CsAlC2O6 in P-1 / PBEsol (remark: doubtful: it relaxed to a cell whose proportions differ from the given one's by over 8%) / volume 13.0 Å³ per atom
BeZn3S4 in P-43m / HSE06 / volume 18.4 Å³ per atom
rock-salt CaSe / PBEsol / volume 25.4 Å³ per atom
Li4Mg4BiAs3 in P-43m, no. 215 / PET-OMAD-S (machine-learned potential) / volume 20.9 Å³ per atom
ordered ScP0.5As0.5 in P6_3/mmc, no. 194 / PBEsol / volume 19.3 Å³ per atom
TiTe in Pnma, no. 62 / PBEsol / volume 20.6 Å³ per atom; vs lab value: TiTe (P63/mmc): volume 20.34 Å³/atom (diffraction)
FeRuRh8Ni2 in Cm, no. 8 / r²SCAN / volume 13.3 Å³ per atom
LuAlF6 in Fm-3m / PBEsol+D3(BJ) / volume 15.2 Å³ per atom